DFT results

Crystal & Space group & Case & Theory & Computed smallest valence-to-conduction band gap at the same k-point [eV] & measured \\
\hline
InGaN2 & #160 & (0001) plane strained biaxially by -3.6%, remaining dimensions unchanged & GW (G0W0 from PBEsol) & 0.860 & In0.5Ga0.5N (alloy, wurtzite, P63mc): band gap = 1.75 eV (film, 295 K, optical absorption) \\